- Nb4VO5 (P4/mmm): GGA-PBEsol compression modulus 263 GPa
- Cs3CuO3 (P2_1/c): r2SCAN+U BTE-calculated LTC along the a axis at 300 K using r2SCAN+U 0.59 W/m·K, r2SCAN+U phonon thermal conductivity in the b direction at 300 K from the Boltzmann transport equation 0.46 W/m·K, phonon thermal conductivity in the c direction at 300 K from the BTE with r2SCAN+U force constants 0.53 W/m·K, maximum directional κ_L at 300 K from the r2SCAN+U phonon Boltzmann transport equation 0.59 W/m·K, thermal-conductivity-weighted median phonon mean free path Λ_50 at 300 K (Boltzmann transport, r2SCAN with Hubbard U) 3.1 nm, directionally averaged isotopically pure lattice thermal conductivity κ_lat at 300 K from the Boltzmann transport equation with r²SCAN+U 0.53 W/m·K
- half-Heusler LiAlGe: r²SCAN cell volume per atom 17.7 Å3/atom; vs observed: volume 17.81 Å³/atom (293 K, diffraction)
- MnTiO4 (Cmmm): r²SCAN magnetization M 0.00 μB/atom